Calculated properties

Q: What does DSH give for a Cl-for-F substitution in LaSF in Pnma (1 in 8)?
A: The calculated widest gap near the Fermi level is 4.588 eV and the calculated gap between filled and empty levels is 4.588 eV.
Experiment gives undoped LaSF (P4/nmm) a band gap of 2.71 eV (powder, diffuse reflectance).

Task: estimate the DFT-LDA result for a Hg-for-Al substitution in Al2Ru in I4/mmm (1 in 18) (remark: doubtful: it includes the strain energy of another functional's geometry).
Answer: substitution energy 2.13 eV

Task: estimate the PBEsol+D3 result for a Sn-for-P substitution (site 2 of 2) in Ga6P5As in P31m (1 in 15) (remark: doubtful: it includes the strain energy of another functional's geometry).
Answer: substitution energy 1.92 eV

Q: What does PET-MAD-S 1.6 (machine-learned potential) give for Ga3YAs2N2 in Pmm2?
A: The volume is 17.8 Å³/atom.

Q: What does r2SCAN meta-GGA give for an isolated sheet of ZrTeHI in R3m (2 layers)?
A: The calculated band gap is 0.71 eV.

Q: What does r2SCAN meta-GGA give for the (0 1 0) BiScO3 surface in P21/c (11.1 Å film)?
A: The calculated band gap is 2.50 eV.

Q: What does HSEsol give for the (11-20) Ga4HgAs4S surface in R3m (8.0 Å film)?
A: The ionization energy is 5.67 eV.

Task: estimate the DFT (PBEsol) result for the (11-20) AlCu3Ni surface in R3m (9.1 Å film).
Answer: work function 4.44 eV

Q: What does r2SCAN meta-GGA give for CuH3NCl in I213?
A: The lattice constant a is 8.363 Å.
As measured, CuH3NCl (I213) has a = 8.414 Å (146 K, diffraction).

Q: What does r2SCAN meta-GGA give for the neutral Ba self-interstitial in La4Ba in I4/mmm (25-atom cell)?
A: The largest shift of a host atom is 0.555 Å.

Q: What does DFT (PBEsol) give for neutral antisite As on the Bi sublattice in Bi2AsSe in R-3m (28-atom cell, from the pure elements)?
A: The formation energy is 0.49 eV.

Task: estimate the rev-vdW-DF2 result for a neutral Y monovacancy in BiPt2Y2 in P4/mbm (30-atom cell).
Answer: density of states within about 0.4 eV of the Fermi level 0.455 states/eV per atom

Task: estimate the HSE06 hybrid DFT result for Se substituting for Si in MgSiO3 post-perovskite in Cmcm (25% Se).
Answer: lattice constant a 2.775 Å, lattice constant b 9.227 Å, lattice constant c 6.826 Å, mean distance from the doped site to its 6 nearest neighbours 2.002 Å and change in volume per atom 8.056 %

Task: estimate the DFT (PBEsol) result for the (1 1 0) FeB-type TiSi surface in Pnma (7.9 Å film).
Answer: calculated band gap 0.00 eV
In the lab, bulk TiSi (Pnma) shows a band gap of 0 eV (metallic, no gap).

Q: What does RS-DDH give for MnSrF6 in R-3m?
A: The net magnetic moment is 0.38 μB/atom.

Task: estimate the HISS result for the (11-20) LiNbO3-type TiMgO3 surface in R3c (5.1 Å film).
Answer: calculated smallest direct gap 5.827 eV
When bulk TiMgO3 (R-3) is measured, the band gap is 3.7 eV (298 K).

Task: estimate the HSE06+D3(BJ) result for a sheet of TaSn3S2Se6 in P2/m (1 layer).
Answer: density of states within about 0.2 eV of the Fermi level 0.115 states/eV per atom

Task: estimate the optB88-vdW result for a neutral Si-on-Sn antisite (next to 1 Ge, 2 Si and 1 Sn) in Si4GeSn3 in Pmm2 (32-atom cell, from the pure elements) (remark: doubtful: it includes the strain energy of another functional's geometry).
Answer: formation energy -0.28 eV

Q: What does r2SCAN meta-GGA give for a Pd-for-Co substitution in CoMn2Ge in F-43m (1 in 8) (remark: doubtful: the cells may be in different spin or electronic states, so their differences needn't come from the stated change)?
A: The lattice constant a is 5.944 Å, the mean distance from the doped site to its 8 nearest neighbours is 2.705 Å and the change in volume per atom is -0.158 %.

Task: estimate the r2SCAN+rVV10 result for a neutral Ga monovacancy (next to 4 As) in Ga3InNAs3 in Pm (32-atom cell).
Answer: density of states within about 0.4 eV of the Fermi level 0.097 states/eV per atom

Task: estimate the vdW-DF3-opt2 result for the (100) surface of ZrNi5B2 in Immm (8.4 Å film) (remark: doubtful: it includes the strain energy of another functional's geometry).
Answer: surface energy 2.73 J/m2

Q: What does HSE06 hybrid DFT give for the (0001) surface of Sr3CoC3N3 in P63/m (10.7 Å film)?
A: The electron affinity is 1.62 eV.

Task: estimate the DFT (PBEsol) result for a Si-for-Sb substitution in Al5NAs3Sb in P1 (1 in 4).
Answer: lattice constant a 3.793 Å, lattice constant b 5.451 Å, lattice constant c 10.37 Å, mean distance from the doped site to its 4 nearest neighbours 2.457 Å and change in volume per atom -1.502 %

Task: estimate the DFT (PBEsol) result for an As-for-Ge substitution in Fe13Ge3 in Pm-3m (1 in 6) (remark: doubtful).
Answer: net spin moment of the cell 48.56 μB

Task: estimate the r2SCAN+SOC result for the (0001) surface of Rh2Pt in P-3m1 (13.2 Å film).
Answer: density of states within about 0.2 eV of the Fermi level 1.596 states/eV per atom

Q: What does HSEsol give for the (10-10) RhZrAs surface in P-62m (17.2 Å film) (remark: doubtful: the cell's symmetry or starting geometry may have kept it from a lower structure)?
A: The work function is 3.56 eV.

Q: What does SCAN+rVV10 give for a Pb-for-In substitution (site 8 of 8) in ordered InP0.125As0.75Sb0.125 in Cm (1 in 16)?
A: The calculated gap between filled and empty levels is 0.000 eV.

Q: What does DFT (PBEsol) give for the (11-20) surface of TlNiGaF6 in P312 (10.4 Å film)?
A: The surface energy is 0.45 J/m2.

Q: What does MS0 give for a neutral I monovacancy in Bi2PrO4I in P4/mmm (32-atom cell, from the pure elements) (remark: doubtful: it includes the strain energy of another functional's geometry)?
A: The formation energy is 2.68 eV.

Q: What does HSE06+D3 give for a sheet of InGa3Se3S in Pm (1 layer)?
A: The calculated smallest direct gap is 2.853 eV.

Q: What does r2SCAN+D3(BJ)-ATM+SOC give for a sheet of In4S3Se3 in Pm (2 layers) (remark: doubtful: the gap is so narrow that the bands may be crossed or inverted)?
A: The calculated band gap is 0.03 eV.

Q: What does HSE06 hybrid DFT give for MgNi3 in P63/mmc?
A: The density of states within about 0.2 eV of the Fermi level is 0.348 states/eV per atom, the spin polarisation near the Fermi level is -50.12 % and the largest spin moment on one atom is 0.645 μB.